r²SCAN predicts that CsSc(CO3)2 (R-3m) has a cell volume per atom of 14.6 Å3/atom. r²SCAN gives RbGa11O17 (P6_3/mmc) a cell volume per atom of 12.0 Å3/atom. PBE gives Ti5Fe4Al7 (P4mm) a cell volume per atom of 14.3 Å3/atom. r²SCAN predicts that ZrRhSb (F-43m) has a cell volume per atom of 20.8 Å3/atom. r²SCAN predicts that Na2NiF4 (P2_1/c) has a cell volume per atom of 12.4 Å3/atom. r²SCAN+rVV10 gives K2HgTe2 (Pbam) a cell volume per atom of 38.2 Å3/atom. r²SCAN predicts that LaIrPtGeSi (P4/nmm) has a cell volume per atom of 18.4 Å3/atom. HSEsol predicts that KSbSe2 (C2/c) has a cell volume per atom of 31.9 Å3/atom. Experimentally, KSbSe2 (P-1) has a volume of 30.48 Å³/atom (diffraction). HSE06 gives Ba2LaTaO6 (P21/c) a cell volume per atom of 16.1 Å3/atom. r²SCAN predicts that IrBe3 (I4/mmm) has a cell volume per atom of 9.6 Å3/atom. PBE gives CeW4B4 (P4_2/n) a cell volume per atom of 13.8 Å3/atom. r²SCAN+rVV10 predicts that Sn3Se2Br2 (C2/m) has a cell volume per atom of 29.8 Å3/atom. r²SCAN predicts that Hf2Au (I4/mmm) has a cell volume per atom of 20.3 Å3/atom. In experiments on it, the volume is 20.19 Å³/atom (diffraction). HSE06 gives Li2SrTiO4 (P6_3cm) a cell volume per atom of 12.9 Å3/atom. r²SCAN predicts that RuSi4P4 (C2) has a cell volume per atom of 16.8 Å3/atom. PBE gives cubic Laves phase SrPt2 a cell volume per atom of 20.4 Å3/atom. r²SCAN gives CaU2N4 (R-3m) a cell volume per atom of 16.3 Å3/atom. r²SCAN+rVV10 predicts that Ta2O4IBr (Amm2) has a cell volume per atom of 18.1 Å3/atom. PBE gives CuMg9O10 (P-3m1) a cell volume per atom of 10.0 Å3/atom. r²SCAN+rVV10 gives KCuZrS3 (Cmcm) a cell volume per atom of 21.1 Å3/atom. r²SCAN+rVV10 predicts that CsCd2Se3 (P4_12_12) has a cell volume per atom of 32.1 Å3/atom. r²SCAN gives Na2AuP (Cmcm) a cell volume per atom of 21.3 Å3/atom. r²SCAN+U predicts that β′-MoO3 (P2_1/c) has a cell volume per atom of 13.4 Å3/atom. In experiments on MoO3 (P21/c), the volume is 13.18 Å³/atom (diffraction). r²SCAN+rVV10 predicts that Li5CaEuBi3 (I4mm) has a cell volume per atom of 23.5 Å3/atom.